rigid-ion Morse (force field) run on tetragonal SrAl2ZrO6 (space group I-42m, tetragonal) finished: volume = 10.3 Å³ per atom
MACE-MPA-0 (machine-learned potential) run on tetragonal ordered Hf0.5Zr0.5O2 (space group P-4m2, tetragonal), uniaxial [110] strain of +0.8% finished: volume = 11.6 Å³ per atom
r2SCAN run on orthorhombic ordered W0.5Mo0.5 (space group Cmmm, orthorhombic), ε_biax = -2% in the (010) plane finished: volume = 15.5 Å³ per atom
RPBE run on orthorhombic lead zirconate titanate 50/50 (space group Pmm2, orthorhombic) (remark: doubtful: it relaxed to a cell whose proportions differ from the given one's by over 8%) finished: volume = 15.3 Å³ per atom
LDA run on rhombohedral Sc2InAlO6 (space group R3, rhombohedral), R3 atomic arrangement with 46% mixed pairs finished: volume = 10.7 Å³ per atom
MACE-MPA-0 (machine-learned potential) run on ZnGeO3 (space group Ibam) finished: volume = 14.6 Å³ per atom
EAM (force field) run on Ti2TaAl3 (space group Pmmm) (remark: doubtful: it relaxed to a cell whose proportions differ from the given one's by over 8%) finished: volume = 17.6 Å³ per atom
CHGNet 0.3.0 (machine-learned potential) run on Sc2In2AlN5 (space group C2/m) finished: volume = 11.5 Å³ per atom
PBE run on trigonal Hf5NbN6 (space group P-3m1, trigonal), ε_biax = -1% in the (0001) plane finished: volume = 11.4 Å³ per atom
PBE+D3(BJ) run on rhombohedral cadmium dichloride (space group R-3m, rhombohedral), uniaxial [11-20] strain of +2% finished: volume = 25.2 Å³ per atom [experiment: unstrained CdCl2 (R-3m): volume 24.94 Å³/atom (diffraction)]
MACE-MPA-0 (machine-learned potential) run on orthorhombic lithium gallium diselenide (space group Ibam, orthorhombic) finished: volume = 25.7 Å³ per atom [experiment: LiGaSe2 (Pna21): volume 22.98 Å³/atom (diffraction)]
PET-OMat-S (machine-learned potential) run on Cd3Zn (space group Pm-3m) finished: volume = 21.2 Å³ per atom